- NiCo₂Nb [Pmm2]: PBEsol (remark: doubtful: it includes the strain energy of another functional's geometry) E_form -0.05 eV/atom
- Nb₂Ta₂HfC₅ [P1], P1 ordering: PBEsol DOS near EF (about ±0.4 eV) 0.311 states/eV per atom, configurational energy (Cm ordering taken as zero) -2.578 meV/atom
- Ba3ZrSn2O9 [Cmmm]: PBE E_form -2.56 eV/atom
- rutile (titanium(IV) oxide), -2% (001) biaxial strain: PBEsol (remark: doubtful) electron band mass 0.84 m_0 [measured: unstrained TiO2 (anatase, I41/amd): electron mass = 1 m_e (approximate)]
- MnFePdNi9 [Amm2]: PET-OMat-S (machine-learned potential) (remark: without LO-TO splitting) top zone-centre optical mode 278 cm-1
- wurtzite GaN [P63mc]: PET-MAD-S 1.6+D3(BJ) (machine-learned potential) G_VRH 109.9 GPa, aggregate Young's modulus Y (VRH) 277.1 GPa, c11 352.9 GPa, c12 130.3 GPa, c13 95.01 GPa, c33 387.1 GPa [measured: shear modulus = 121 GPa (wurtzite, single crystal, indentation), Young's modulus = 294 GPa, C11 = 390 GPa (wurtzite), C12 = 145 GPa (298 K), C13 = 106 GPa (wurtzite), C33 = 393.8 GPa (wurtzite, 0 K, through-thickness acoustic resonance)]
- Mo₃WN₄ [Imm2]: PET-MAD-S 1.6 (machine-learned potential) average volume per atom 10.1 Å³ per atom
- Ga₂La [P6/mmm], at the lattice parameters of LaCu₂: LDA DOS near EF (about ±0.2 eV) 0.611 states/eV per atom, average vF 4.231 10⁵ m/s
- cubic lead(II) zirconate [Pm3̄m]: PBEsol E_form -2.51 eV/atom
- NbWAs2P2 [Cm], +1.5% uniaxial strain along [001]: PET-OMat-S (machine-learned potential) strain-induced change in total energy 2.094 meV/atom, uniaxial stress (tension positive) 3.082 GPa
- 8H-zinc monosulfide, -1.5% (0001) biaxial strain: HSE06@PBE calculated energy band gap 3.44 eV [measured: unstrained ZnS (8H, P63mc): band gap = 3.83 eV]
- HfSc₂O₅ [Cmc2₁]: MACE-MPA-0 (machine-learned potential) (remark: without LO-TO splitting) top zone-centre optical mode 708 cm-1
- K2TaVO6 [P4mm]: PET-OMat-S (machine-learned potential) (remark: without LO-TO splitting) top zone-centre optical mode 925 cm-1
- NaInO [P4/mmm], +2% biaxial strain in (001), no Poisson relaxation: PBEsol calculated energy band gap 0.00 eV
- GeSiO₄ [P6̄m2]: r2SCAN average volume per atom 18.7 Å³ per atom
- AlInO₃ [P6₃/mmc], +0.5% (0001) biaxial strain: GW (G0W0@PBE) calculated Eg^dir 4.358 eV